First-principles data

When RhZn2Al in I-4m2 is calculated with DFT-PBEsol, the computed electronic band gap is 0.0 eV.
When AlBN2 in Cm (ε_biax = +1% in the (010) plane, all other strains zero) is calculated with DFT (LDA), the computed electronic band gap is 2.2 eV.
When Sc2PbSnO6 in R3 (+3% biaxial strain in the (0001) plane, other dimensions held) is calculated with DD-r2SCANH, the computed electronic band gap is 4.1 eV.
When YAlSi in I4_1md is calculated with DFT (LDA), the computed electronic band gap is 0.0 eV.
We ran DFT-HSE06 on HfTiSe4 in C2/c and found that its computed electronic band gap is 0.5 eV.
We ran DFT-HSE06 on WRu in Pmma (cell parameters taken from WPt) and found that its computed electronic band gap is 0.0 eV. In the lab, unstrained WRu (phase not stated) shows a band gap of 0 eV (a metal, no gap).
When InAl2GaAs2Sb2 in Pm (+0.75% (010) biaxial strain) is calculated with HISS+SOC, the computed electronic band gap is 0.9 eV.
When Ga6Se5S in P3m1 (under uniaxial strain of +2.4% in the [1-100] direction, other dimensions fixed) is calculated with HSE06+D3(BJ), the computed electronic band gap is 1.6 eV.
We ran HSEsol on MgYPd2 in P4/mmm and found that its computed electronic band gap is 0.0 eV.
We ran vdW-DF2 on Sc2CuGa3 in P3m1 and found that its computed electronic band gap is 0.0 eV.
When LiLaS2 in R3m is calculated with DFT-r2SCAN, the computed electronic band gap is 2.7 eV.
When Ag2Zn in I4/mmm (+2.4% biaxial strain in the (100) plane) is calculated with HSE12s, the computed electronic band gap is 0.0 eV.
When WCu in P-1 is calculated with DFT-r2SCAN, the computed electronic band gap is 0.0 eV.
When Ag2CdI4 in P-42m is calculated with DFT-r2SCAN, the computed electronic band gap is 2.2 eV.
When YZnPO in R-3m is calculated with r2SCAN+rVV10, the computed electronic band gap is 1.5 eV.
We ran DFT-HSE06 on K2ZrRuO6 in Fm-3m (remark: doubtful: a missing or small moment may come from starting with too little spin, or none) and found that its computed electronic band gap is 0.0 eV.
We ran DFT-HSE06 on Ti3SiN2 in P6_3/mmc (cell parameters taken from Ti3GeN2) and found that its computed electronic band gap is 0.0 eV.
We ran OFR2 on Cs2AgRhH6 in P-3m1 and found that its computed electronic band gap is 2.8 eV.
When ZrTi5W2Zn4 in I4/mmm is calculated with DFT (LDA), the computed electronic band gap is 0.0 eV.
When Cu2STe in I-42d is calculated with DFT-HSE06, the computed electronic band gap is 0.0 eV.
When CsLiCdO2 in P3m1 is calculated with DFT-HSE06, the computed electronic band gap is 2.7 eV.
When Mg2Cd2HgTe5 in Imm2 is calculated with ωB97X (remark: doubtful: the k-mesh, or the interpolation on it, may be too coarse), the computed electronic band gap is 6.2 eV.
When TiMnCoSn in F-43m (+3% biaxial strain in the (001) plane) is calculated with DFT-PBEsol, the computed electronic band gap is 0.0 eV.
When NiSnO3 in R-3 ([11-20] axis strained uniaxially by -0.75%) is calculated with DFT-HSE06, the computed electronic band gap is 3.4 eV.
We ran HSE12s+SOC on NiTe in R-3m ([1-100] axis strained uniaxially by +1%) and found that its computed electronic band gap is 0.0 eV.
We ran vdW-DF3-opt2 on 1T-PtS2 (shear strain of +2.25% between the [1-100] and [0001] directions) (remark: doubtful: it relaxed to a cell whose proportions differ from the given one's by over 8%) and found that its computed electronic band gap is 0.1 eV. Experimentally, unstrained PtS2 (P-3m1) has a band gap of 0.95 eV.
We ran MS-B86bl on 2H-CuAlO2 in P6_3/mmc and found that its computed electronic band gap is 1.9 eV.
When TiZrS3Se in Pm is calculated with rVV10, the computed electronic band gap is 0.2 eV.
We ran DFT (LDA) on Pb6CdSTe6 in R3m (+1.5% biaxial strain in the (0001) plane) and found that its computed electronic band gap is 0.5 eV.
We ran v2-sregTM on In4N3As in Pm and found that its computed electronic band gap is 0.0 eV.
We ran TASK on Ti2Pd2GeSi in R3m (-1.2% (0001) biaxial strain) and found that its computed electronic band gap is 0.9 eV.
We ran LDA (VWN) on Pt in Cmcm and found that its computed electronic band gap is 0.0 eV. When Pt (Fm-3m) is measured, the band gap is 0 eV (a metal, no gap).